Calculated properties

r²SCAN run on InAlO [Pm, No. 6] finished: volume = 16.2 Å³ per atom
r²SCAN run on Tl2Sn2TaO5 [P21/c] finished: density = 8.46 g/cm³, energy above competing phases = 27 meV/atom, cohesive energy = 5.06 eV/atom, states at Fermi level = 0.12 per eV per atom
r²SCAN run on SnSi6 [P-1, No. 2] finished: energy of formation = 0.06 eV per atom
r2SCAN+rVV10 run on Y2PtSe5 [P-1] finished: calculated least direct gap = 0.49 eV
r²SCAN run on Ag3PdGaO4 [P-3m1] finished: calculated band gap = 0.00 eV
r2SCAN+rVV10 run on CoRu2S6 [P21/c] finished: largest atomic moment = 1.13 μB, magnetisation = 0.09 T, size of the spin polarisation at Fermi level = 98 %, lead of parallel spins over the best other order = 25 meV per magnetic atom
r²SCAN run on MnCr6VTe12 [P312] finished: density = 6.25 g/cm³, energy above competing phases = -6 meV/atom, cohesive energy = 3.30 eV/atom, states at Fermi level = 0.17 per eV per atom
G0W0@r2SCAN, before the exciton run on C6O3N6 [P21, No. 4] finished: calculated band gap by G0W0, before the exciton = 5.59 eV
r2SCAN+rVV10 run on Zr3Se5 [Cc] finished: volume = 24.1 Å³ per atom
PBEsol run on Ti3Mo2Mn4Al3C6 [Cmcm, No. 63] finished: density = 6.12 g/cm³, energy above competing phases = -11 meV/atom, states at Fermi level = 0.37 per eV per atom
r²SCAN run on MoMnRuIr5 [Amm2, No. 38] finished: density = 17.87 g/cm³, energy above competing phases = 41 meV/atom, cohesive energy = 6.62 eV/atom, states at Fermi level = 0.64 per eV per atom
r²SCAN run on VMn3C [Pm-3m] finished: largest atomic moment = 2.82 μB, magnetisation = 1.17 T, size of the spin polarisation at Fermi level = 14 %
r2SCAN+rVV10 run on La2Yb2Te5 [P21/m, No. 11] (remark: the magnetic order is undecided) finished: largest atomic moment = 0.22 μB, magnetisation = 0.01 T, size of the spin polarisation at Fermi level = 79 %, lead of parallel spins over the best other order = 0.0 meV per magnetic atom
r2SCAN+DMFT at 600 K with a fixed double counting, paramagnetic run on NiPd2Cu5 [I4/mmm], double counting: fixed, bands: r2scan, kelvin: 600 finished: paramagnet's gap by DMFT = 0.0 eV, mass enhancement by DMFT = 1.30, electronic heat capacity coefficient γ by DMFT, per formula unit = 10.3 mJ/(mol K²), paramagnet's largest lasting local moment along one axis by DMFT = 0.20 μB, largest instantaneous local moment along one axis by DMFT = 0.96 μB
r2SCAN+U run on MnScO3 [P-1, No. 2] finished: density = 4.43 g/cm³ [experimental value: MnScO3 (hexagonal, LuMnO3 type, P63cm): density 4.48 g/cm³ (X-ray)]
r2SCAN+rVV10 run on GeC [P-3, No. 147] finished: density = 4.22 g/cm³, energy above competing phases = 63 meV/atom, cohesive energy = 5.82 eV/atom, states at Fermi level = 0.04 per eV per atom
HSE06 run on Sc2SeS2 [Fddd, No. 70] finished: calculated band gap = 1.53 eV
r²SCAN run on ZnInGeN3 [Cc] finished: volume = 12.7 Å³ per atom
r²SCAN run on NbV3Cr4Al4 [P-3m1, No. 164], (11-20) facet finished: surface energy = 2.11 J/m²
r2SCAN+rVV10 run on NbFeNiAs [R3m, No. 160] finished: density = 8.83 g/cm³, energy above competing phases = 495 meV/atom, cohesive energy = 4.89 eV/atom, states at Fermi level = 0.52 per eV per atom
r²SCAN run on BaMnTaN3 [P21, No. 4] finished: energy of formation = -1.12 eV per atom
HSE06 run on BaSrRe2O6 [Fm-3m, No. 225] finished: energy of formation = -2.14 eV per atom
r²SCAN run on ScVO3 [R-3, No. 148] (remark: the magnetic order is undecided) finished: net moment = 0.00 μB per atom
r²SCAN run on Hf7Si [P21/m] finished: energy of formation = -0.24 eV per atom
r²SCAN run on Fe4Co3Ni [P2/m], (001) surface finished: surface energy = 2.01 J/m²
r²SCAN run on Ba6Bi2O11 [P1], (001) surface (remark: may be polar) finished: surface energy = 0.66 J/m²
r²SCAN run on FeCr3O8 [Cmmm] finished: largest atomic moment = 1.89 μB, magnetisation = 0.42 T, size of the spin polarisation at Fermi level = 100 %, lead of parallel spins over the best other order = -83 meV per magnetic atom
r²SCAN run on CeAgSe2 [I41md], (110) surface (remark: perhaps lowered by a distortion) finished: surface energy = 0.51 J/m²
PBEsol run on CrGa [R-3m, No. 166] finished: volume = 13.4 Å³ per atom [experimental value: volume 13.78 Å³/atom (diffraction)]
r²SCAN run on Ag5H2F12 [P21/c, No. 14] finished: energy of formation = -1.39 eV per atom
HSE06 fit to orders run on MnO [I-4m2, No. 119], transition: Néel finished: mean-field Néel temperature by the fit to orders in HSE06 = 466 K, Curie-Weiss temperature by the fit to orders in HSE06 = -1264 K, magnon bandwidth by the fit to orders in HSE06 = 86 meV, magnon speed by the fit to orders in HSE06 = 29.8 km/s [experimental value: MnO (fcc, Fm-3m): Curie-Weiss temperature -610 K]
PBEsol run on RbRh2F6 [Fd-3m, No. 227] finished: density = 4.72 g/cm³, states at Fermi level = 0.32 per eV per atom